Simulation summary

PBE+D3 run on Al2PAs (R3m), on the lattice of Ga2PAs finished: electron effective mass m* = 0.34 m_e
DFT-PBEsol run on orthorhombic RbKAl2Cl8 (Cmmm) finished: V/N = 25.9 Å³/atom
Stillinger-Weber (force field) run on trigonal zinc(II) sulfide (ZnS) (P3m1), -1.2% [0001] uniaxial strain finished: V/N = 19.7 Å³/atom; vs lab value: unstrained ZnS (4-layer polytype, P63mc): volume 19.81 Å³/atom (diffraction)
PET-OMAD-S (machine-learned potential) run on Hf2TiMoN4 (R3m), +1.5% biaxial strain in the (11-20) plane finished: ΔE vs. the undeformed cell = 5.570 meV/atom, half-trace of the in-plane stress tensor (compression negative) = 5.653 GPa
DFT-PBEsol run on orthorhombic TiSi2O6 (C222), -1% [100] uniaxial strain finished: V/N = 15.7 Å³/atom
DFT (LDA) run on cuprite (dicopper oxide) finished: V/N = 12.1 Å³/atom; vs lab value: volume 12.96 Å³/atom (diffraction)
DFT-PBE run on orthorhombic zinc germanium nitride finished: V/N = 11.8 Å³/atom; vs lab value: volume 11.40 Å³/atom (diffraction)
DFT-PBE run on NaLiNb2O6 (R3), -3% uniaxial strain along [0001] finished: length of lattice vector a = 5.432 Å, unit-cell parameter c = 13.58 Å, D_calc = 4.474 g/cm³, average nearest-neighbor distance ⟨d_NN⟩ = 1.966 Å, min. O–1NN distance = 1.889 Å, longest O bond length in the first coordination shell = 1.892 Å
rev-vdW-DF2 run on 2H-molybdenum ditelluride (P63/mmc), under biaxial strain of +4.5% in the (0001) plane finished: minimum optical phonon frequency ω_min at the Γ point (imaginary modes negative) = 23.71 cm-1
TPSS run on tetragonal PtNi2 (I4/mmm), using the PtCu2 cell parameters finished: DOS near E_F (about ±0.2 eV) = 1.258 states/eV per atom, average Fermi velocity = 3.058 10⁵ m/s, spin polarization near the Fermi level = -63.04 %, maximum local spin moment = 0.743 μ_B
DFT-PBEsol run on tetragonal Sr2TiRuO6 (P4/mmm), +3.6% biaxial (100) strain at constant perpendicular cell length finished: DOS near E_F (about ±0.2 eV) = 0.359 states/eV per atom, spin polarization near the Fermi level = 16.47 %, maximum local spin moment = 0.402 μ_B
PET-OMat-S (machine-learned potential) run on orthorhombic Lu2RhCoC2 (Pmmm), under biaxial strain of +1.5% in the (100) plane finished: ΔE vs. the undeformed cell = 7.441 meV/atom, half-trace of the in-plane stress tensor (compression negative) = 5.131 GPa
rev-vdW-DF2 run on trigonal Pb8C7Ge (P3m1), P = 6 GPa finished: change in cell volume = -6.679 %
SevenNet-l3i5 (machine-learned potential) run on monoclinic Mg3Zn3S4Se2 (Cm) finished: minimum optical phonon frequency ω_min at the Γ point (imaginary modes negative) = -58.00 cm-1
MACE-MPA-0 (machine-learned potential) run on MgSc2GeO6 (P21/c) finished: polycrystalline shear modulus in the Voigt-Reuss-Hill approximation = 86.47 GPa, VRH Young's modulus = 219.8 GPa, VRH Poisson's ratio = 0.271, polycrystalline longitudinal sound velocity = 7.784 km/s, isotropic aggregate V_S = 4.363 km/s, Debye temperature derived from elastic moduli = 663.6 K
PW91 run on MgCuO2 (P-6m2) finished: D(E_F) = 0.459 states/eV per atom, average Fermi velocity = 2.938 10⁵ m/s, maximum local spin moment = 0.000 μ_B
rev-vdW-DF2 run on Pb2ZrTiO6 (P4mm) finished: hole effective mass (harmonic mean over directions) = 0.575 m_e
DFT (LDA) run on L11 CoPt (R-3m) finished: net spin moment = 1.06 Bohr magnetons per atom; vs lab value: CoPt (L1_0, P4/mmm): saturation moment per atom 0.95 μB (sample only partially ordered, neutron diffraction)
PBE+D3(BJ) run on TiSn2S6 (P-3m1), +1.6% biaxial strain in the (0001) plane, other dimensions held (remark: doubtful) finished: electron effective mass m* = 1.09 m_e
PBE+D3(BJ) run on orthorhombic copper peroxide (CuO2) (Cmcm) finished: length of lattice vector a = 2.979 Å, b-axis lattice constant = 9.985 Å, unit-cell parameter c = 3.791 Å, D_calc = 5.628 g/cm³, average nearest-neighbor distance ⟨d_NN⟩ = 1.963 Å
MACE-MPA-0 (machine-learned potential) run on Mn5S4Se (R3m) finished: enthalpy of formation = -0.49 eV per atom
DFT-PBEsol run on TiSnSe4, sheet, -0.75% biaxial strain in its plane finished: theoretical energy gap = 0.00 eV
HSE06@PBE run on K2SrH2Br2 (P4/mmm), at 2 GPa finished: theoretical energy gap = 3.93 eV
DFT-PBEsol run on cubic calcium titanium oxide (CaTiO3) (Pm-3m), using the SrTiO3 cell parameters finished: VRH Poisson's ratio = 0.240, polycrystalline longitudinal sound velocity = 8.745 km/s, isotropic aggregate V_S = 5.112 km/s, Debye temperature derived from elastic moduli = 740.8 K; vs lab value: CaTiO3 (perovskite, Pnma): longitudinal speed of sound 8.84 km/s (isotropic aggregate value); unstrained CaTiO3 (orthorhombic, Pnma): transverse speed of sound 5.07 km/s (polycrystal); unstrained CaTiO3 (perovskite, Pnma): Poisson's ratio 0.25, Debye temperature 750 K (from elastic constants, from room-temperature mean sound velocity)